First-principles data

compound	space group	case	experiment	method	remark	result
CuIn	-	(10-10)-oriented film, about 11 Å thick, with Sn for the outermost In	-	r2SCAN	-	vacuum work function 4.5 eV
monoclinic SrCuBiSe3	P2_1/m	-	-	optB88-vdW	doubtful: it includes the strain energy of another functional's geometry	E_form -0.9 eV per atom
WMoO6	Pm	N substituting for O (site 1 of 6), 1 in 24	-	PBE0@PBE	doubtful	calculated max. energy gap near EF 2.934 eV; net spin magnetisation per cell 1 Bohr magnetons; largest on-site spin moment 0.276 Bohr magnetons
Rh2NiGa3	P4/mmm	neutral Rh vacancy, 24-atom cell	-	LDA	-	density of electronic states g(E) within roughly 0.4 eV on either side of the Fermi level 0.465 states/eV per atom
Ca2Ag2Te2ICl	C2/m	-	-	r2SCAN+D3(BJ)	-	average volume per atom 30 Å3/atom
Sr3Pt4Zn4	I-42m	neutral Pt interstitial, 33-atom cell, from the pure elements	-	SevenNet-l3i5 (machine-learned potential)	-	energy of formation -0.1 eV
PdAl	P213	Ni substituting for Al, 1 in 16	-	r2SCAN	-	density of electronic states g(E) within roughly 0.4 eV on either side of the Fermi level 0.375 states/eV per atom
rhombohedral HgGa4Sb4Te	R3m	(11-20) face, 6.5 Å film	-	HSE06	-	IP 5.1 eV
Mg6LaIn2	P4/mmm	-	-	r2SCAN	-	a 4.608 Å; lattice parameter c 10.53 Å
orthorhombic Nb8FeCo7Si8	Fmm2	close pair	-	CHGNet 0.3.0 (machine-learned potential)	-	pairwise interaction energy ΔE_int (positive = repulsive) 0.004 eV
rhombohedral B4PAs2Sb	R3m	neutral arsenic monovacancy (site 1 of 2), 32-atom cell	-	PBEsol	doubtful: the cell, or its vacuum, may be too small for this result	largest on-site spin moment 0.363 Bohr magnetons
cubic IrSn2	Fm-3m	zinc substituting for tin, 1 in 16	-	r2SCAN	-	a 6.340 Å; average bond length at the dopant site (4 nearest neighbors) 2.767 Å; change in average atomic volume -1.003 %
orthorhombic GaSBr	Pmn2_1	nanosheet, 1 layer	-	rVV10	-	calculated smallest valence-to-conduction band gap at the same k-point 2.071 eV
tetragonal Pd14InSb	P4/mmm	-	-	optPBE-vdW	-	density of electronic states g(E) within roughly 0.4 eV on either side of the Fermi level 1.114 states/eV per atom
tetragonal Ag4Al5	I4/mmm	(100) face, 8.6 Å film	-	r2SCAN	-	⟨dNN⟩ 2.743 Å; separation of the film's two opposite outermost atomic planes 7.161 Å; shortest interatomic distance d_min 2.680 Å
tetragonal Rh3Pt	I4/mmm	neutral rhodium monovacancy (site 1 of 2), 32-atom cell	-	r2SCAN	-	density of electronic states g(E) within roughly 0.4 eV on either side of the Fermi level 1.466 states/eV per atom
orthorhombic Cu2GeS3 (copper germanium sulphide)	Imm2	beryllium substituting for germanium, 1 in 5	-	r2SCAN+D3(BJ)	-	density of electronic states g(E) within roughly 0.4 eV on either side of the Fermi level 0.290 states/eV per atom
trigonal InAlPSb	P3m1	tin substituting for antimony (next to 1 Al and 3 In), 1 in 18	-	PBEsol	doubtful	substitution energy E_sub 0.4 eV
L12 CrPt3	-	-	saturation moment per atom = 0.63 μB (spontaneous magnetization)	PBEsol	-	net magnetization 0.7 Bohr magnetons per atom
orthorhombic K2CdSn	Cmcm	neutral interstitial cadmium, 32-atom cell, from the pure elements	-	PBEsol	-	energy of formation 1.0 eV
orthorhombic PbO2 (lead(IV) oxide)	Pnnm	(001) face, 8.5 Å film	-	HSEsol+SOC	-	conduction band minimum below the vacuum level 6.7 eV
monoclinic SnSi2Ge3	C2/m	(100) face, 17.2 Å film, hydrogen-capped	-	LDA	-	IP 4.4 eV
tetragonal AuAg8	I4/mmm	(110) face, 12.2 Å film	-	LDA	-	density of electronic states g(E) within roughly 0.2 eV on either side of the Fermi level 0.308 states/eV per atom
tetragonal ScW	P4/nmm	(101) face, 11.8 Å film	-	HISS	-	density of electronic states g(E) within roughly 0.2 eV on either side of the Fermi level 0.787 states/eV per atom
BaFeCoP2	I-4m2	neutral Fe-on-Co antisite, 25-atom cell	-	HSE06	-	density of electronic states g(E) within roughly 0.4 eV on either side of the Fermi level 0.250 states/eV per atom
tetragonal ScFe4Si2	P4_2/mnm	-	-	HISS	-	calculated energy band gap 0.0 eV
tetragonal V3Cr	P4/mmm	-	-	HISS	-	density of electronic states g(E) within roughly 0.4 eV on either side of the Fermi level 0.843 states/eV per atom
GaAl5As3Sb3	Pm	-	-	PBEsol	-	calculated max. energy gap near EF 0.710 eV; calculated highest occupied to lowest unoccupied eigenvalue gap 0.710 eV
cubic ScZrPtPd	F-43m	(110) face, 7.0 Å film	-	PBEsol	-	vacuum work function 3.7 eV
NiCu4	I4/m	(110) surface, 7.9 Å film	bulk Cu0.8Ni0.2 (alloy): band gap = 0 eV (metallic, no gap)	HSE06	-	calculated energy band gap 0.0 eV
NbWMo2Te8	P-6m2	-	-	HISS	-	density of electronic states g(E) within roughly 0.4 eV on either side of the Fermi level 0.222 states/eV per atom
monoclinic ordered Ta0.375Nb0.625P	Cm	carbon substituting for phosphorus (site 4 of 8), 1 in 16	-	MACE-MPA-0 (machine-learned potential)	-	substitution energy E_sub 2.3 eV